Task: estimate the HSE result for trigonal Mg₃HgZn₄Se₈ (space group No. 156).
Answer: theoretical band gap 1.53 eV

Task: estimate the PET-OMAD-S (machine-learned potential) result for rhombohedral InGaAl₃N₅ (space group No. 160).
Answer: formation energy -0.95 eV per atom

Task: estimate the r²SCAN result for MoNi (space group P4/nmm).
Answer: volume 13.1 Å³ per atom

Task: estimate the TPSS result for orthorhombic Cu₃In₄ (space group No. 65) (in the Rh₃In₄ lattice).
Answer: density of states within about 0.2 eV of the Fermi level 0.329 states/eV per atom

Q: What does r²SCAN give for delta-Al₃Ni₂ (-3% axial strain in the [11-20] direction)?
A: The lattice constant a is 4.008 Å, the lattice constant c is 4.885 Å, the density is 4.949 g/cm³, the mean distance to the nearest neighbour is 2.403 Å, the shortest distance from Ni to its first shell of neighbours is 2.382 Å and the longest distance from Ni to its first shell of neighbours is 2.755 Å.
As measured, unstrained Al3Ni2 (D5_13 type, P-3m1) has a = 4.04, c = 4.9 Å. As measured, unstrained Al3Ni2 (P-3m1) has a density of 4.9 g/cm³.

Q: What does GGA-PBEsol give for SrPdAuAg (space group I-4m2)?
A: The density of states within about 0.2 eV of the Fermi level is 0.254 states/eV per atom, the mean Fermi velocity is 8.511 10⁵ m/s, the shear modulus (Hill average) is 22.71 GPa, the Young's modulus (Hill average) is 62.41 GPa, the elastic constant C11 is 95.38 GPa and the elastic constant C12 is 72.54 GPa.

Task: estimate the optB88-vdW result for cubic La₂Rh (space group No. 225).
Answer: formation energy -0.48 eV per atom

Q: What does PET-OMAD-S (machine-learned potential) give for monoclinic Sn₄S₂SeTe (space group No. 8)?
A: The formation energy is -0.39 eV per atom.

Task: estimate the r²SCAN result for tetragonal barium tungstate ((001) in-plane biaxial strain of -3%).
Answer: static dielectric constant 9.1
When unstrained BaWO4 (I41/a) is measured, the static permittivity is 8.4 (powder, microwave permittivity measurement).

Task: estimate the rVV10 result for hexagonal TiWS₂Te₂ (space group No. 187).
Answer: formation energy -0.62 eV per atom

Task: estimate the HSE result for hexagonal MgTiAu₂ (space group No. 194).
Answer: theoretical band gap 0.00 eV

Task: estimate the MACE-MPA-0 (machine-learned potential) result for tetragonal Hf₂VPt (space group No. 123).
Answer: formation energy -0.53 eV per atom

Task: estimate the PBEsol+DMFT result for IrMnTe4 (space group P2/m).
Answer: largest lasting moment of a d shell in the paramagnet 3.389 μB and largest instantaneous moment of a d shell 3.567 μB

Task: estimate the GGA-PBEsol result for Ba2Ga (space group I4/mmm).
Answer: lowest optical phonon at the zone centre (negative if imaginary) 63.65 cm⁻¹, resistivity from phonons at 300 K (in the basal plane) 27.49 μΩ cm, resistivity from phonons at 300 K (along c) 82.82 μΩ cm, electron-phonon coupling constant λ 0.386 and electrons' mean free path at 300 K 6.343 nm

Task: estimate the EAM (force field) result for tetragonal NiCu₂ (space group No. 139) (in the NiAu₂ lattice).
Answer: lowest optical phonon at the zone centre (negative if imaginary) 78.25 cm⁻¹

Task: estimate the r²SCAN result for monoclinic lithium metathiogermanate (space group No. 9).
Answer: bulk modulus 36 GPa

Task: estimate the GGA-PBEsol result for orthorhombic HfTiSi₂O₈ (space group No. 21) (-2.25% axial strain in the [010] direction).
Answer: theoretical band gap 2.49 eV

Task: estimate the GGA-PBEsol result for Rb2SBr6 (space group Fm-3m).
Answer: bulk modulus 14 GPa

Q: What does r²SCAN+SOC give for tetragonal ZnRuAs (space group No. 129)?
A: The volume is 15.8 Å³ per atom.

Q: What does PBEsol0 give for orthorhombic RbH₂I (space group No. 59)?
A: The theoretical smallest direct gap is 6.210 eV.

Q: What does GGA-PBEsol give for orthorhombic NaO₈ (space group No. 22)?
A: The lattice constant a is 7.051 Å, the lattice constant b is 7.081 Å, the lattice constant c is 9.068 Å, the density is 2.215 g/cm³ and the mean distance to the nearest neighbour is 1.364 Å.

Task: estimate the PET-OMat-S (machine-learned potential) result for hexagonal cadmium telluride ((11-20) in-plane biaxial strain of +0.75%).
Answer: volume 36.7 Å³ per atom
Measurements on unstrained CdTe (F-43m) find a volume of 34.01 Å³/atom (diffraction).

Task: estimate the HSE result for tetragonal Ba₃Sc₂S₆ (space group No. 139).
Answer: theoretical smallest direct gap 1.981 eV

Task: estimate the AM05 result for monoclinic Ag₂BiAsO₆ (space group No. 5) (+2.4% [100] uniaxial strain, lateral dimensions fixed).
Answer: theoretical band gap 0.00 eV

Q: What does PBEsol+DMFT give for cubic NiIn₂ (space group No. 225) ((001) in-plane biaxial strain of -1%)?
A: The largest lasting moment of a d shell in the paramagnet is 0.023 μB, the largest instantaneous moment of a d shell is 0.942 μB and the mass enhancement of the quasiparticles is 1.139.

Task: estimate the GGA-PBEsol result for Cd3ZnSe3Te (space group Cm) (+0.75% uniaxial strain along [100]).
Answer: lowest optical phonon at the zone centre (negative if imaginary) 28.86 cm⁻¹

Task: estimate the r²SCAN result for orthorhombic PdPt₅Ag₂ (space group No. 71) (-1.6% axial strain in the [001] direction).
Answer: lattice constant a 5.566 Å, lattice constant b 5.590 Å, lattice constant c 7.982 Å, density 17.35 g/cm³, mean distance to the nearest neighbour 2.783 Å and shortest distance from Ag to its first shell of neighbours 2.783 Å

Task: estimate the PET-MAD-S 1.6 (machine-learned potential) result for V7Cr (space group I4/mmm) (-1.5% biaxial strain in the (001) plane) (remark: without LO-TO splitting).
Answer: highest zone-center phonon 264 cm⁻¹

Q: What does r²SCAN give for YC8 (space group P6/mmm)?
A: The density of states within about 0.2 eV of the Fermi level is 0.168 states/eV per atom.

Q: What does r²SCAN give for monoclinic Ca₄P₂IBr (space group No. 10) (remark: without LO-TO splitting)?
A: The highest zone-center phonon is 295 cm⁻¹.

Q: What does r²SCAN give for SnGe2 (space group Pnnm)?
A: The lowest optical phonon at the zone centre (negative if imaginary) is 20.66 cm⁻¹.

Q: What does HSE give for tetragonal AuGaSe₂ (space group No. 84) ((110)-plane biaxial strain: +2%, cell clamped out of plane) (remark: without LO-TO splitting)?
A: The highest zone-center phonon is 285 cm⁻¹.